Calculated properties

| Crystal | Space group | Method | Formation energy per atom [eV atom⁻¹] | measured |
|---|---|---|---|---|
| samarium orthoaluminate perovskite | - | PBEsol | -3.38 | formation enthalpy -1790 kJ/mol, or -3.7104 eV/atom (perovskite, 298 K) |
| IrS₂ (iridium(IV) sulfide) | Pnma, #62 | HSE06+D3 | -0.60 | formation enthalpy -33 kcal/mol (298 K) |
| Tl₂Te (dithallium telluride) | C2/c, #15 | PET-MAD (a learned potential that was trained on r²SCAN), at its own relaxed structure and not DFT's | -0.39 | formation enthalpy -19.2 kcal/mol (298 K) |
| lawrencite (FeCl2) | R-3m | vdW-DF3-opt2 | -0.89 | formation enthalpy -341.8 kJ/mol (298 K, review of thermochemical data) |
| ReSi (rhenium monosilicide) | P2₁3, #198 | r²SCAN+D3 | -0.34 | formation enthalpy -52.7 kJ/mol (298 K) |
| NbCo3 | P63mc | optB88-vdW | -0.12 | NbCo3 (phase not stated): formation enthalpy -14.1 kcal/mol (298 K) |
| indium vanadate-III | - | vdW-DF2 | -2.30 | - |
| Ga₄Mn | Im3̄m, #229 | B3LYP | -0.05 | - |